Simulation summary

- HfZr2VN4 (P4mm, no. 99): PBEsol density of states within about 0.2 eV of the Fermi level 0.528 states/eV per atom, spin polarisation near the Fermi level 32.81 %, largest spin moment on one atom 1.173 μB
- Cu2Cd2N (P4/mmm, no. 123), P = 3 GPa: PBEsol density of states within about 0.2 eV of the Fermi level 0.355 states/eV per atom
- TiMoNb3Ru5 (Pm, no. 6), under uniaxial strain of +2% in the [100] direction: PBE density of states within about 0.2 eV of the Fermi level 0.725 states/eV per atom, energy relative to the unstrained cell 4.471 meV/atom, uniaxial stress, positive in tension 4.477 GPa
- cubic perovskite CaNbO3 (Pm-3m): r²SCAN density of states within about 0.2 eV of the Fermi level 0.232 states/eV per atom
- Cr3MnSe4 (P2/m, no. 10), under uniaxial strain of +1.2% in the [100] direction: r²SCAN density of states within about 0.2 eV of the Fermi level 0.704 states/eV per atom, spin polarisation near the Fermi level -20.92 %, largest spin moment on one atom 4.046 μB
- L10 FePt (P4/mmm, no. 123), +0.5% biaxial strain parallel to (001): PW91 density of states within about 0.2 eV of the Fermi level 0.623 states/eV per atom, mean Fermi velocity 5.265 10⁵ m/s, spin polarisation near the Fermi level -30.88 %, largest spin moment on one atom 2.861 μB; vs expt.: FePt (P4/mmm): ordered moment 2.8 μB (for Fe, by neutron diffraction, on a bulk sample)
- ZrAu2 (I4/mmm, no. 139): PBEsol density of states within about 0.2 eV of the Fermi level 0.543 states/eV per atom, mean Fermi velocity 2.486 10⁵ m/s
- Sr2TiVTe6 (P-3m1, no. 164): PBE density of states within about 0.2 eV of the Fermi level 0.884 states/eV per atom, spin polarisation near the Fermi level 43.75 %, largest spin moment on one atom 1.611 μB
- PtCoSi4 (R-3m, no. 166): PBE density of states within about 0.2 eV of the Fermi level 0.196 states/eV per atom
- rock-salt TiN (Fm-3m), +2.4% biaxial strain in the (001) plane: PBE density of states within about 0.2 eV of the Fermi level 0.451 states/eV per atom, mean Fermi velocity 6.683 10⁵ m/s, energy relative to the unstrained cell 19.52 meV/atom, mean in-plane stress, positive in tension 12.96 GPa
- Sn4SSeTe2, sheet, on the lattice of Ge4SSeTe2: LDA density of states within about 0.2 eV of the Fermi level 0.146 states/eV per atom
- TiWO4 (Cmmm), +2.4% biaxial strain in the (001) plane: PBE density of states within about 0.2 eV of the Fermi level 0.635 states/eV per atom, mean in-plane stress, positive in tension 9.214 GPa
- InPN2 (P3m1, no. 156), at the lattice parameters of InBN2: PBEsol density of states within about 0.2 eV of the Fermi level 0.435 states/eV per atom, mean Fermi velocity 3.294 10⁵ m/s
- ZrWTaC3 (P3m1, no. 156), at the lattice parameters of TiWTaC3: MS2 density of states within about 0.2 eV of the Fermi level 0.305 states/eV per atom
- LaCo2B2 (I4/mmm, no. 139), +1.6% biaxial strain parallel to (001): PBEsol density of states within about 0.2 eV of the Fermi level 0.437 states/eV per atom, energy relative to the unstrained cell 6.665 meV/atom, mean in-plane stress, positive in tension 5.159 GPa
- Au2SiP2 (Cmcm, no. 63), P = 3 GPa: r²SCAN density of states within about 0.2 eV of the Fermi level 0.310 states/eV per atom